MACE-MPA-0 (machine-learned potential) run on tetragonal barium zirconium niobium oxide Ba2ZrNbO6 in P4/mmm, no. 123 finished: Hill shear modulus = 75.24 GPa, polycrystalline Young's modulus (Hill) = 193.2 GPa, c11 = 245.3 GPa, c12 = 115.4 GPa, c13 = 85.49 GPa, c33 = 278.3 GPa
PBE run on GaAlBi2 in P-4m2 (remark: doubtful) finished: Hill shear modulus = 15.84 GPa, polycrystalline Young's modulus (Hill) = 41.59 GPa, c11 = 55.69 GPa, c12 = 28.94 GPa, c13 = 27.38 GPa, c33 = 55.45 GPa
MACE-MPA-0 (machine-learned potential) run on Ag6AlSn in Pmm2 finished: Hill shear modulus = 20.58 GPa, polycrystalline Young's modulus (Hill) = 56.54 GPa, νH = 0.373, vL (polycrystal) = 3.367 km/s, polycrystalline transverse sound velocity = 1.513 km/s, Debye temperature ΘD from the average sound velocity = 192.8 K
MACE-MPA-0 (machine-learned potential) run on monoclinic tungsten molybdenum chromium nitride W3Mo2CrN6 in C2/m, no. 12 finished: Hill shear modulus = 188.9 GPa, polycrystalline Young's modulus (Hill) = 490.4 GPa, νH = 0.298, vL (polycrystal) = 7.256 km/s, polycrystalline transverse sound velocity = 3.893 km/s, Debye temperature ΘD from the average sound velocity = 605.5 K
SevenNet-0 (machine-learned potential) run on tetragonal NbWRh3Co3 intermetallic in P-4m2, no. 115 finished: Hill shear modulus = 49.82 GPa, polycrystalline Young's modulus (Hill) = 138.6 GPa, c11 = 246.4 GPa, c12 = 191.9 GPa, c13 = 186.2 GPa, c33 = 290.0 GPa
PET-OMat-S (machine-learned potential) run on monoclinic platinum cobalt silicide Pt3CoSi4 in Pm, no. 6 finished: Hill shear modulus = 75.09 GPa, polycrystalline Young's modulus (Hill) = 197.9 GPa, νH = 0.318, vL (polycrystal) = 5.075 km/s, polycrystalline transverse sound velocity = 2.622 km/s, Debye temperature ΘD from the average sound velocity = 359.4 K
PET-OMat-S (machine-learned potential) run on cubic tungsten(IV) oxide in Pa-3, no. 205 finished: Hill shear modulus = 71.16 GPa, polycrystalline Young's modulus (Hill) = 195.8 GPa, c11 = 329.7 GPa, c12 = 228.6 GPa, c44 = 89.47 GPa, νH = 0.376
MACE-MPA-0+D3(BJ) (machine-learned potential) run on rhombohedral ordered Mg0.5Zn0.5HfO3 in R3, no. 146 finished: Hill shear modulus = 58.85 GPa, polycrystalline Young's modulus (Hill) = 156.8 GPa, c11 = 281.6 GPa, c12 = 139.6 GPa, c13 = 91.51 GPa, c33 = 215.7 GPa
PET-MAD-S 1.6 (machine-learned potential) run on cubic Pb3GeSe4 in Pm-3m, no. 221, lattice fixed to that of Ba3GeSe4 finished: Hill shear modulus = 16.75 GPa, polycrystalline Young's modulus (Hill) = 40.47 GPa, c11 = 49.09 GPa, c12 = 10.16 GPa, c44 = 15.14 GPa, νH = 0.208
SevenNet-0 (machine-learned potential) run on orthorhombic SrRuPt intermetallic in Imma, no. 74 finished: Hill shear modulus = 40.96 GPa, polycrystalline Young's modulus (Hill) = 111.5 GPa
MACE-MPA-0 (machine-learned potential) run on monoclinic ordered InP0.25As0.75 in Pc, no. 7 finished: Hill shear modulus = 22.69 GPa, polycrystalline Young's modulus (Hill) = 60.09 GPa, νH = 0.325, Vickers hardness (empirical model) = 3.426 GPa, vL (polycrystal) = 4.120 km/s, polycrystalline transverse sound velocity = 2.100 km/s
MEAM (force field) run on rhombohedral PdNi6 intermetallic in R-3, no. 148 finished: Hill shear modulus = 80.03 GPa, polycrystalline Young's modulus (Hill) = 210.2 GPa, c11 = 319.1 GPa, c12 = 134.3 GPa, c13 = 110.3 GPa, c33 = 341.2 GPa
PBEsol run on CuAu-I-type GaAs0.5Sb0.5 (remark: doubtful) finished: Hill shear modulus = 31.50 GPa, polycrystalline Young's modulus (Hill) = 80.49 GPa, c11 = 102.8 GPa, c12 = 34.37 GPa, c13 = 43.69 GPa, c33 = 93.66 GPa
MACE-MPA-0 (machine-learned potential) run on orthorhombic ordered Sn0.75Ge0.25O2 in Cmmm, no. 65 finished: Hill shear modulus = 93.80 GPa, polycrystalline Young's modulus (Hill) = 240.1 GPa, νH = 0.280, vL (polycrystal) = 6.856 km/s, polycrystalline transverse sound velocity = 3.792 km/s, Debye temperature ΘD from the average sound velocity = 552.3 K
MACE-MPA-0 (machine-learned potential) run on MgZn2Se3 in P3m1 finished: Hill shear modulus = 22.26 GPa, polycrystalline Young's modulus (Hill) = 58.57 GPa, c11 = 85.47 GPa, c12 = 41.19 GPa, c13 = 31.29 GPa, c33 = 97.84 GPa
SevenNet-l3i5 (machine-learned potential) run on KLaRu2O6 in P4/mmm finished: Hill shear modulus = 58.60 GPa, polycrystalline Young's modulus (Hill) = 157.4 GPa, c11 = 270.5 GPa, c12 = 93.32 GPa, c13 = 132.5 GPa, c33 = 251.1 GPa
MACE-MPA-0 (machine-learned potential) run on Mg3ZnSn2O8 in R-3m finished: Hill shear modulus = 63.72 GPa, polycrystalline Young's modulus (Hill) = 167.4 GPa, c11 = 247.5 GPa, c12 = 103.2 GPa, c13 = 93.78 GPa, c33 = 269.9 GPa
PBE run on InSc2N3 in I4/mmm finished: Hill shear modulus = 122.3 GPa, polycrystalline Young's modulus (Hill) = 300.2 GPa, c11 = 372.9 GPa, c12 = 69.44 GPa, c13 = 116.7 GPa
RPBE run on hexagonal lanthanum monoarsenide in P63/mmc, no. 194, initialized in the wurtzite phase finished: Hill shear modulus = 12.79 GPa, polycrystalline Young's modulus (Hill) = 35.18 GPa, total energy with respect to the NaCl-type structure = 189.3 meV per atom
MACE-MPA-0+D3(BJ) (machine-learned potential) run on monoclinic yttrium aluminum oxide Y3AlO6 in Cm, no. 8 finished: Hill shear modulus = 47.63 GPa, polycrystalline Young's modulus (Hill) = 121.0 GPa, νH = 0.270, vL (polycrystal) = 5.774 km/s, polycrystalline transverse sound velocity = 3.239 km/s, Debye temperature ΘD from the average sound velocity = 442.6 K
PBE+U run on trigonal ordered CuAl0.5Ga0.5O2 in P-3m1, no. 164 finished: Hill shear modulus = 62.31 GPa, polycrystalline Young's modulus (Hill) = 164.6 GPa, c11 = 246.6 GPa, c12 = 77.63 GPa, c13 = 79.17 GPa
PBE run on rocksalt lithium chloride in Fm-3m, no. 225 finished: Hill shear modulus = 20.27 GPa, polycrystalline Young's modulus (Hill) = 50.17 GPa, c11 = 51.68 GPa, c12 = 21.91 GPa, c44 = 24.93 GPa; vs lab value: shear modulus 19.26 GPa (rock salt, 295 K, Hill average of single-crystal constants, ultrasonic pulse), Young's modulus 47.97 GPa (NaCl structure, polycrystal, 298 K, Voigt-Reuss-Hill average of single-crystal constants, from single-crystal elastic constants), C11 49.27 GPa (single crystal, 300 K), C12 23.1 GPa (single crystal, 300 K), C44 24.95 GPa (B1, single crystal, 298 K, adiabatic)
r²SCAN run on Sc2O3 in R-3c finished: Hill shear modulus = 89.37 GPa, polycrystalline Young's modulus (Hill) = 231.7 GPa, c11 = 333.9 GPa, c12 = 159.7 GPa, c13 = 118.9 GPa; vs lab value: Sc2O3 (Ia-3): shear modulus 90.5 GPa (on a polycrystal), Young's modulus 228 GPa (polycrystal, 99.8% dense, ultrasonic pulse-echo)
r²SCAN run on orthorhombic ordered Ge0.875Si0.125 in Pmn21, no. 31 finished: Hill shear modulus = 57.58 GPa, polycrystalline Young's modulus (Hill) = 137.6 GPa, νH = 0.194, Vickers hardness (empirical model) = 8.695 GPa, vL (polycrystal) = 5.526 km/s